r2SCAN+D3 gives diopside (CaMgO6Si2) (space group C2/c) a computed smallest direct gap of 6.05 eV.

optB86b-vdW predicts that KO6Te2Y (space group Pnma) has a computed smallest direct gap of 2.89 eV.

DFT (r2SCAN) predicts that wurtzite GaN (space group P63mc) has a compression modulus of 197 GPa. Experimentally, it has a bulk modulus of 187 GPa (wurtzite, bulk material, high-pressure X-ray diffraction).

DFT (PBEsol) gives Ag2KS4Sb (space group I-42m) a ΔH_f of -0.4 eV per atom.

r2SCAN0 gives thenardite-type Ag2O4S a ΔH_f of -1.1 eV per atom. Measurements on it find a formation enthalpy of -170.5 kcal/mol (II, 298 K).

vdW-DF2 gives Bi4Pb7Se13 (space group C2/m) a computed bandgap energy of 0.7 eV. Experimentally, it has an optical gap of 0.23 eV (at an unstated temperature, by diffuse reflectance).

AM05 gives Ba2O18Te3V4 (space group C2/c) a computed smallest direct gap of 2.83 eV.

RPBE gives S3Ti (space group P21/m) a ΔH_f of -0.9 eV per atom.

r2SCAN+D3 gives Heusler GeMnRu2 a ΔH_f of -0.4 eV per atom.

G0W0@PBE predicts that zinc-blende AsGa (at the r2SCAN geometry) has a computed bandgap energy of 1.2 eV. Experimentally, it has a band gap of 1.4 eV (zincblende).

SCAN predicts that K2Cd(CN)4 (space group Fd-3m) has a compression modulus of 18 GPa.

DFT (r2SCAN) gives CuRbS3Zr (space group Cmcm) an average volume per atom of 23 Å^3/atom.